{"compound": "Cs3As", "space_group": "P63cm", "method": "LDA", "remark": "doubtful: it includes the strain energy of another functional's geometry", "formation energy per atom [eV atom⁻¹]": -0.4}
{"compound": "PbSr₄O₅", "space_group": "I4", "system": "neutral Cu in an interstitial position (Cuᵢ), 30-atom cell", "method": "DD-r2SCANH", "theoretical energy gap between occupied and unoccupied states [eV]": 1.985, "total spin magnetic moment of the cell [μB]": 1, "maximum local spin moment [μB]": 0.263}
{"compound": "Pd₄Sr₃Sb₄", "space_group": "Immm", "system": "neutral vacant Pd site (Va_Pd) (3-fold site), 33-atom cell", "method": "PBEsol", "near-Fermi-level density of states (DOS, window half-width ≈ 0.4 eV) [states/eV per atom]": 0.484}
{"compound": "SnAl₂Sr₃Ge", "space_group": "Imm2", "system": "neutral Ge antisite on the Al site (Ge_Al) (next to 1 Al and 2 Ge), 35-atom cell", "method": "r2SCAN", "average outward displacement of the defect's nearest neighbors [Å]": 0.032, "largest host-atom relaxation distance [Å]": 0.066}
{"compound": "WNbSSe₃", "space_group": "Pmn2₁", "system": "free-standing 2D crystal, 4 layers", "method": "r2SCAN", "near-Fermi-level density of states (DOS, window half-width ≈ 0.2 eV) [states/eV per atom]": 0.409}
{"compound": "CrSeBr", "system": "free-standing 2D crystal", "method": "r2SCAN+rVV10", "E_vac − E_VBM [eV]": 6.3}
{"compound": "Ga₃NiY₃Si₂", "space_group": "P-62m", "method": "PBEsol", "lowest zone-centre optic mode frequency (negative when imaginary) [cm-1]": 119.6}
{"compound": "Ca3Cu2Mn2As4", "space_group": "P-3m1", "system": "Bi substituting for As (3-fold site), 1 in 12", "method": "LDA", "remark": "doubtful: it includes the strain energy of another functional's geometry", "substitution energy E_sub [eV]": 1.4}
{"compound": "Au₃Pt₂Y₃", "space_group": "P31m", "system": "Zr dopant on an Y site (Zr_Y), 1 in 9", "method": "optB88-vdW", "near-Fermi-level density of states (DOS, window half-width ≈ 0.4 eV) [states/eV per atom]": 0.584}
{"compound": "WV₄Zr", "space_group": "F-43m", "system": "neutral vacant vanadium site (Va_V), 24-atom cell, from the pure elements", "method": "PBEsol", "formation enthalpy [eV]": 2.6}
{"compound": "Sn₄NiLa₂", "space_group": "Amm2", "method": "r2SCAN", "formation energy per atom [eV atom⁻¹]": -0.7}
{"compound": "W₄Nb (110)", "space_group": "C2/m", "system": "12.7 Å film", "method": "r2SCAN", "surface energy γ [J/m^2]": 3.7}
{"compound": "Rb₃OI", "space_group": "P6₃/mmc", "system": "neutral vacant Rb site (Va_Rb), 30-atom cell, from the pure elements", "method": "LAK", "remark": "doubtful: it includes the strain energy of another functional's geometry", "formation enthalpy [eV]": 2.0}
{"compound": "YLa₃O₆", "space_group": "P-6m2", "system": "neutral vacant O site (Va_O), 30-atom cell, from the pure elements", "method": "SevenNet-0 (machine-learned potential)", "formation enthalpy [eV]": 5.2}
{"compound": "CuLa₂SbS₅", "space_group": "Ima2", "system": "Zn dopant on a Sb site (Zn_Sb), 1 in 4", "method": "r2SCAN", "theoretical widest band gap in the vicinity of the Fermi level [eV]": 1.801, "theoretical energy gap between occupied and unoccupied states [eV]": 0.000, "observed": "undoped CuLa2SbS5 (Ima2): band gap 2.06 eV"}
{"compound": "InAg₂AsSe₄", "space_group": "Aem2", "method": "PET-MAD-S 1.6 (machine-learned potential)", "formation energy per atom [eV atom⁻¹]": -0.3}